Simulation summary

PBEsol predicts that InI (Cmcm) has a volume of 34.7 Å³/atom. Experiment gives InI (Cmcm) a volume of 37.35 Å³/atom (diffraction).

PBE+D3(BJ) predicts that AlBAsSb (R3m) (+0.75% biaxial strain in the (0001) plane) has a volume of 21.2 Å³/atom.

r2SCAN gives ZnSiP2 (Pmn21) a volume of 19.1 Å³/atom.

PBE predicts that WMn3Co4P4 (Pm) (+2.25% biaxial strain in the (100) plane) has a volume of 11.9 Å³/atom.

PBEsol gives Ti8C5 (R-3m) (+0.5% biaxial strain in the (0001) plane) a volume of 12.2 Å³/atom.

PET-MAD-S 1.6 (machine-learned potential) gives Cd5Ga3 (Pmmm) (+1% biaxial strain in the (010) plane) a volume of 20.6 Å³/atom.

rev-vdW-DF2 predicts that MnFeSe2 (P-4m2) has a volume of 18.1 Å³/atom.

PBEsol predicts that SnSi7 (P-43m) has a volume of 21.6 Å³/atom.

PBEsol predicts that YInN2 (R-3m) has a volume of 13.4 Å³/atom.

PBE predicts that Cd2Sn2AsP3 (Pc) has a volume of 27.1 Å³/atom.

PBEsol predicts that PtNi3Si4 (Pm) (+0.5% biaxial strain in the (001) plane) has a volume of 12.7 Å³/atom.

RPBE predicts that In3GaP4 (Pmmm) has a volume of 22.4 Å³/atom.

PET-OMat-S (machine-learned potential) predicts that TiMoGe (P-62m) has a volume of 15.9 Å³/atom.

PBE gives Pd8In3Sn (P-6m2) (at 12 GPa) a volume of 16.0 Å³/atom.

PET-MAD-S 1.6 (machine-learned potential) gives PbHfMoO6 (F-43m) a volume of 14.0 Å³/atom.

PBE predicts that NbMoN2 (Pnnm) has a volume of 10.5 Å³/atom.